{"compound": "Si2N2O", "space_group": "Cmc21", "method": "GW (G0W0@PBE)", "calculated E_gap [eV]": 7.1}
{"compound": "Ga₅Al₃N₃As₅", "space_group": "P3m1", "method": "DFT-LDA", "cell volume per atom [Å³ per atom]": 18}
{"compound": "CuAu-ordered Ga₂AsP", "system": "+1% biaxial strain in the (001) plane", "method": "DFT (PBE)", "lowest zone-center optical phonon frequency (negative if imaginary) [cm^-1]": 90.10}
{"compound": "ScGe₂GaSe₅", "space_group": "P3m1", "method": "rVV10", "crystallographic density D_x [g cm⁻³]": 5.074, "average nearest-neighbor distance ⟨d_NN⟩ [Å]": 2.711, "unit-cell parameter a [Å]": 3.943, "c lattice constant [Å]": 15.92, "d_avg (Se site to first-shell neighbours) [Å]": 2.758}
{"compound": "bcc Co", "method": "DFT (PBEsol)", "mean density of states in a window of roughly ±0.2 eV centred on E_F [states/eV per atom]": 1.497, "average v_F [10⁵ m/s]": 3.142, "spin polarization near the Fermi level [%]": -80.92, "largest single-site spin moment (m_max) [Bohr magnetons]": 1.731, "observed": "Co (Im-3m): ordered moment 1.7 μB (film, for Co)"}
{"compound": "MgCdS2", "space_group": "P3m1", "system": "on the lattice of MgCdSe2", "method": "HSE06@PBE", "calculated lowest direct bandgap [eV]": 2.369}
{"compound": "Sr₂TaTiO₆", "space_group": "Fm-3m", "method": "DFT (PBEsol)", "unit-cell parameter a [Å]": 7.927, "crystallographic density D_x [g cm⁻³]": 6.668, "average nearest-neighbor distance ⟨d_NN⟩ [Å]": 2.141}
{"compound": "Hf₃Ti₃N₄", "space_group": "R32", "system": "at 4 GPa", "method": "DFT (r2SCAN)", "unit-cell parameter a [Å]": 5.357, "c lattice constant [Å]": 14.84, "crystallographic density D_x [g cm⁻³]": 9.928, "average nearest-neighbor distance ⟨d_NN⟩ [Å]": 2.137, "minimum distance from Hf to its nearest neighbors [Å]": 2.172, "largest Hf–ligand distance in the first coordination shell [Å]": 2.233}
{"compound": "TiPtSi", "space_group": "F-43m", "system": "-0.5% uniaxial strain along [001]", "method": "DFT (PBE)", "lowest zone-center optical phonon frequency (negative if imaginary) [cm^-1]": 247.9, "average ε_∞": 18.26, "long-wavelength refractive index n_∞ averaged over polarisation directions": 4.273}
{"compound": "LiCo₂O₃", "space_group": "C2/c", "method": "DFT (PBEsol)", "d_avg (Co site to first-shell neighbours) [Å]": 1.991}
{"compound": "lonsdaleite (C)", "space_group": "P6₃/mmc", "system": "at 8 GPa", "method": "rSCAN", "directionally averaged hole effective mass (harmonic mean) [m₀]": 0.426, "observed": "C (diamond, Fd-3m) at ambient pressure: hole mass 1.1 m_e (300 K)"}
{"compound": "SrHfSb₆", "space_group": "Cm", "method": "DFT (PBE)", "mean density of states in a window of roughly ±0.2 eV centred on E_F [states/eV per atom]": 0.476}
{"compound": "GaBP₂", "space_group": "P-6m2", "method": "DFT-LDA", "electron effective mass m* [m₀]": 0.21}
{"compound": "ZrSe₂", "space_group": "P-3m1", "system": "-2% uniaxial strain along [1-100]", "method": "PBE+D3(BJ)", "average transverse strain [%]": 0.311}
{"compound": "Au₄BN₂Cl", "space_group": "P4/mmm", "system": "on the lattice of Ag4BN2Cl", "method": "DFT (PBE)", "mean density of states in a window of roughly ±0.2 eV centred on E_F [states/eV per atom]": 0.191}
{"compound": "PbSi₂C₃", "space_group": "P3m1", "method": "PBEsol+D3", "remark": "without LO-TO splitting", "ω_max(Γ) [cm^-1]": 876}
{"compound": "SnSiO4", "space_group": "Cmmm", "method": "HSEsol", "calculated E_gap [eV]": 3.5}
{"compound": "PtSeTe", "space_group": "P3m1", "method": "vdW-DF-C09", "mean density of states in a window of roughly ±0.2 eV centred on E_F [states/eV per atom]": 0.330, "average v_F [10⁵ m/s]": 5.443}
{"compound": "Ta₂InC", "space_group": "P6₃/mmc", "method": "PW91", "cell volume per atom [Å³ per atom]": 16}
{"compound": "CdSiSe₂", "space_group": "P-6m2", "method": "rev-vdW-DF2", "E_form [eV/atom]": -0.1}
{"compound": "greenockite (CdS)", "method": "r2SCAN0", "calculated lowest direct bandgap [eV]": 3.086, "observed": "band gap 2.4 eV (greenockite)"}
{"compound": "ZnSiO₃", "space_group": "R32", "system": "+1.2% uniaxial strain along [0001]", "method": "DFT-LDA", "energy difference ΔE with respect to the unstrained lattice [meV/atom]": 1.567, "uniaxial stress (+ tensile, − compressive) [GPa]": 4.811}
{"compound": "TiW₂NbSi₄", "space_group": "Pmm2", "system": "-1% uniaxial strain along [010]", "method": "DFT (r2SCAN)", "mean density of states in a window of roughly ±0.2 eV centred on E_F [states/eV per atom]": 0.466, "energy difference ΔE with respect to the unstrained lattice [meV/atom]": 1.108, "uniaxial stress (+ tensile, − compressive) [GPa]": -1.834}
{"compound": "Ca₂SeSO₂", "space_group": "R3m", "method": "DFT (r2SCAN)", "directionally averaged hole effective mass (harmonic mean) [m₀]": 0.752}
{"compound": "rutile GeO₂", "method": "GW (G0W0@PBE)", "calculated lowest direct bandgap [eV]": 2.743, "observed": "band gap 4.68 eV (rutile, 10 K, optical absorption)"}
{"compound": "In₃GaN₄", "space_group": "Pm", "system": "+2.4% shear strain between [010] and [100]", "method": "GFN1-xTB (tight binding)", "lowest zone-center optical phonon frequency (negative if imaginary) [cm^-1]": 67.40}
{"compound": "LiScSTe", "space_group": "Pmm2", "system": "-3% biaxial strain in the (001) plane", "method": "DFT (PBE)", "calculated E_gap [eV]": 0.0}
{"compound": "2H-WTe₂", "system": "+0.75% biaxial strain in the (0001) plane", "method": "rev-vdW-DF2", "lattice strain perpendicular to the (0001) planes [%]": -0.373}
{"compound": "Ag6GaSb", "space_group": "Pmm2", "system": "-2.25% uniaxial strain along [100]", "method": "rSCAN", "calculated E_gap [eV]": 0.0}
{"compound": "full-Heusler LiIrGa₂", "system": "+3% biaxial strain in the (001) plane, other dimensions held", "method": "DFT (r2SCAN)", "average nearest-neighbor distance ⟨d_NN⟩ [Å]": 2.664, "minimum distance from Ga to its nearest neighbors [Å]": 2.664, "largest Ga–ligand distance in the first coordination shell [Å]": 2.664}
{"compound": "BaNi₂PAs", "space_group": "P4mm", "system": "+1.6% uniaxial strain along [110]", "method": "DFT (PBE)", "unit-cell parameter a [Å]": 3.984, "c lattice constant [Å]": 6.159, "crystallographic density D_x [g cm⁻³]": 6.127, "average nearest-neighbor distance ⟨d_NN⟩ [Å]": 2.520, "minimum distance from Ba to its nearest neighbors [Å]": 3.313, "largest Ba–ligand distance in the first coordination shell [Å]": 3.984}
{"compound": "In₄AlP₅", "space_group": "R3m", "system": "+2% uniaxial strain along [0001]", "method": "GFN1-xTB (tight binding)", "energy difference ΔE with respect to the unstrained lattice [meV/atom]": 2.941, "uniaxial stress (+ tensile, − compressive) [GPa]": 1.863}